| Formula | Symmetry | System | Functional | Remark | Result | experiment |
|---|---|---|---|---|---|---|
| La17CrSn6O36 | P1 | - | r²SCAN | - | shear modulus 32 GPa; Young's modulus 83 GPa | - |
| KYTe2 | R-3m | - | r2SCAN+rVV10 | - | computed band gap 1.61 eV | - |
| Cd4Te3Se | Pmm2 | (001) surface | r2SCAN+rVV10 | - | surface energy 0.47 J/m² | - |
| TiTa2Mo | F-43m | - | r²SCAN | - | volume 16.9 Å³ per atom | - |
| Ti16C8BiAs7 | P-6m2 | - | r²SCAN | - | formation energy -0.94 eV per atom | - |
| CrCl2F | Immm | - | r2SCAN+U+rVV10 | - | density 3.13 g/cm³; energy above competing phases 20 meV/atom | - |
| NbGaSi | Cmcm | - | r²SCAN | - | formation energy -0.48 eV per atom | - |
| NaCu7Ga8O16 | P1 | - | r²SCAN | - | magnetic moment 0.00 μB per atom | - |
| Cu16SnSi7Se16S8 | Pm | - | r2SCANh | - | volume 19.8 Å³ per atom | - |
| Zr2Ta2C3 | C2/m | - | r²SCAN | - | formation energy -0.87 eV per atom | - |
| Ba2LuNbO6 | Fm-3m | - | r²SCAN | - | magnetic moment 0.00 μB per atom | - |
| NdIr3B2 | P6/mmm | - | r²SCAN | - | bulk modulus 250 GPa | - |
| Sc3SbTe2 | Immm | (103)-oriented surface | r2SCAN+rVV10 | - | surface energy 0.59 J/m² | - |
| AgCuCdGeSe4 | I-4 | - | HSE06+D3 | - | formation energy -0.38 eV per atom | - |
| orthorhombic MgSnN2 | - | (110)-oriented surface | r2SCAN+rVV10 | - | surface energy 1.94 J/m² | - |
| chalcopyrite TlCuS2 | I-42d | - | r²SCAN | - | volume 22.3 Å³ per atom | volume = 21.87 Å³/atom (diffraction) |
| CaNi4C | P6/mmm | - | r²SCAN | - | magnetic moment 0.00 μB per atom | - |
| Ca4ReN4 | P-1 | - | r²SCAN | - | shear modulus 53 GPa; Young's modulus 133 GPa | - |
| α-AgGaO2 | - | (01-12)-oriented surface | r2SCAN+rVV10 | - | surface energy 1.04 J/m² | - |
| Tb16GaP15 | Im-3m | - | r²SCAN | 4f moments left out | largest atomic moment 0.56 μB; magnetisation 0.00 T; size of the spin polarisation at Fermi level 0.00 %; lead of parallel spins over the best other order -30 meV per magnetic atom | - |
| Ta7Mo | Cmmm | - | r²SCAN | 60% if the elements aren't told apart | share of the equilibrium shape on its main form of face 23.7 % | - |
| YGa7Se20 | Cm | - | rev-vdW-DF2 | - | computed band gap 1.04 eV | - |
| YPtAs | P63/mmc | - | r2SCAN+rVV10 | - | computed band gap 0.00 eV | - |
| Pt4Ge | Cmmm | - | r²SCAN | - | volume 16.1 Å³ per atom | - |
| wurtzite-derived Mg2PN3 | - | lithium replacing magnesium | derived from HSE06, and from the study of a defect (r2SCAN, against HSE06's band edges, with one trapped carrier's self-interaction removed) | - | distance of the dopant's acceptor level from the nearer band edge 0.63 eV | - |
| Pb2HgO2I2 | C2/m | scheme: MBD-FI, parts: layers | HSE06+TS (on r2SCAN+rVV10's structures) | - | exfoliation energy in HSE06+TS 21.1 meV/Å² | - |
| hexagonal Ga2S3 | - | silicon replacing sulfur | r2SCAN, against HSE06's band edges | - | defect's donor level, below the conduction-band bottom 1.88 eV; defect's acceptor level, above the valence-band top 2.34 eV; defect's deepest level, from the nearer band edge 1.05 eV | - |
| Mg2Co5B4 | Pbam | - | r²SCAN | - | shear modulus 124 GPa; Young's modulus 310 GPa | - |
| RuSi2 | Cmce | hydrogen at an interstitial site | r²SCAN | - | volume that one added H atom takes up 3.2 Å³; change of the cell's net moment with one H atom added 0.00 μB | - |
| Mg2InSbN4 | Pmn21 | - | HSE06 | - | magnetic moment 0.00 μB per atom | - |
| Tl2CoF4 | I4/mmm | - | r²SCAN | - | volume 16.8 Å³ per atom | - |
| half-Heusler TiPtSn | - | - | r²SCAN | - | shear modulus 63 GPa; Young's modulus 166 GPa | - |